First-principles data

compound, space group, system, method, remark, result, measured
AlGaS2Se, Cm, -, DFT (PBEsol), -, E_f -0.8 eV per atom, -
3R-niobium diselenide, R3m, +1% isotropic strain within the (0001) plane, HSE12s, -, theoretical bandgap energy 0.0 eV, "unstrained NbSe2 (P63/mmc): band gap = 0 eV (a metal, no gap)"
Ag2KNaSe2, P-3m1, -, PET-MAD-S 1.6 (machine-learned potential), without LO-TO splitting, ω_max(Γ) 172 cm-1, -
Lu2AsBi, R-3m, -, DFT-LDA, -, DOS near EF (about ±0.2 eV) 0.182 states/eV per atom; Fermi velocity averaged over the Fermi surface 6.915 10⁵ m/s, -